Within PET-OMat-S (machine-learned potential), InGa4PSb4 [R3m] (+3% biaxial strain in the (10-10) plane) is found to have a volume per atom of 30.6 Å3/atom.
Zr2LaKO6 [P4/mmm] was studied in PBE, where its volumetric mass density equals 5.284 g cm⁻³, its mean nearest-neighbour (NN) spacing equals 2.238 angstrom, its a-axis length equals 4.139 angstrom and its avg. NN distance at the Zr site (6 neighbors) equals 2.092 angstrom.
WTaC2 [R-3m] (+2.4% uniaxial strain parallel to [0001]) was studied in PET-OMat-S (machine-learned potential), where its volume per atom equals 10.9 Å3/atom.
ordered Hf0.5Zr0.5O2 [P-4m2] (applied [001]–[110] shear of +6.75%) was studied in GW (G₀W₀@PBE), where its theoretical band gap Eg equals 5.89 eV.
Within PBEsol, a 2D form of FeBr2 (ferrous bromide) (lattice fixed to that of CuBr2) is found to have a spin polarization ratio near the Fermi energy of -99.55 % and a highest spin magnetic moment among all atomic sites of 3.486 μ_B.
Within r²SCAN+D3(BJ), ordered MoSSe0.25Te0.75 [Pm] (biaxial ε∥ = +1%, (001) plane) is found to have an a-axis length of 5.752 angstrom, a lattice parameter b of 3.348 angstrom, a c-axis lattice parameter of 13.58 angstrom, a volumetric mass density of 6.186 g cm⁻³, a mean nearest-neighbour (NN) spacing of 2.491 angstrom and a smallest first-neighbour distance of selenium of 2.546 angstrom.
GePb2C3 [C2/m] was studied in PBE, where its volume per atom equals 18.5 Å3/atom.
Al2CuAg [P2/m] (biaxial ε∥ = -1.2%, (001) plane) was studied in PBE, where its volume per atom equals 15.3 Å3/atom.
MoPtSe4 [Cmmm] was studied in r²SCAN+rVV10, where its density of states N(E) averaged over approximately EF ± 0.2 eV equals 0.572 states/eV per atom, its spin polarization ratio near the Fermi energy equals -2.28 % and its highest spin magnetic moment among all atomic sites equals 1.205 μ_B.
Within SevenNet-0 (machine-learned potential), RbF [F-43m] is found to have a volume per atom of 31.2 Å3/atom. In experiments on RbF (Fm-3m), the volume is 22.43 Å³/atom (diffraction).
Within RPBE+D3, In2O3 (indium sesquioxide) [R3m] is found to have an energy relative to the R-3c phase of 71.25 meV atom⁻¹.
CoRuSi2 [P21] (applied [010]–[100] shear of +1.2%) was studied in PBEsol, where its magnetic moment per atom equals 0.17 μB per atom.